Calculated properties

1. CaCu5-type LaCo5, (0001) plane strained biaxially by +1.5%: MACE-MPA-0 (machine-learned potential) mean atomic volume 15 Å3/atom [experiment: unstrained LaCo5 (P6/mmm): volume 14.96 Å³/atom (diffraction)]
2. YGaAl2O6 [R32], ordered, space group R32, 100% unlike pairs: MACE-MPA-0 (machine-learned potential) mean atomic volume 11 Å3/atom
3. YbZn2Sb2 [P-3m1]: PET-OMat-S (machine-learned potential) (remark: doubtful: it relaxed to a cell whose proportions differ from the given one's by over 8%) ΔE_f -0.3 eV atom⁻¹
4. W2MoS5Se, sheet, -1% uniaxial strain along the shortest lattice vector: DFT-PBEsol (remark: doubtful) ionisation energy 5.8 eV
5. MoCr3O8 [Cmmm], under 3 GPa: DFT-PBE mean atomic volume 10 Å3/atom
6. NiFe [C2/m], (100) plane strained biaxially by +1.5%: PET-OMat-S (machine-learned potential) E(ε) − E(0) 5.023 meV per atom, half-trace of the in-plane stress tensor (compression negative) 4.659 GPa
7. Pb7CaZr8O24 [Pm-3m]: DFT-PBE ΔE_f -2.5 eV atom⁻¹
8. MnFe3N [P4/mmm]: MACE-MPA-0 (machine-learned potential) C44 99.94 GPa
9. MoO2 [P42/mnm], on the lattice of VO2: DFT-PBEsol N(E) within ~0.2 eV of E_F 0.391 states/eV per atom
10. Pb2NbSnO6 [P4mm]: DFT-r2SCAN ρ 8.270 g/cc, mean nearest-neighbour distance 2.088 Å, lattice parameter a 5.846 Å, lattice parameter c 4.242 Å, mean Nb-site bond distance (CN = 6) 2.034 Å
11. L12 PtFe3 [Pm-3m]: LDA (VWN) N(E) within ~0.2 eV of E_F 1.214 states/eV per atom, average electron speed at the Fermi level 3.040 10⁵ m/s, spin polarization near E_F -44.73 %, maximum atom-resolved spin moment 2.655 μ_B [experiment: ordered moment 2.7 μB (Cu3Au type, for Fe, 4.2 K, atomically ordered)]
12. La2RuAlO6 [P4/mmm]: CHGNet 0.3.0 (machine-learned potential) mean atomic volume 12 Å3/atom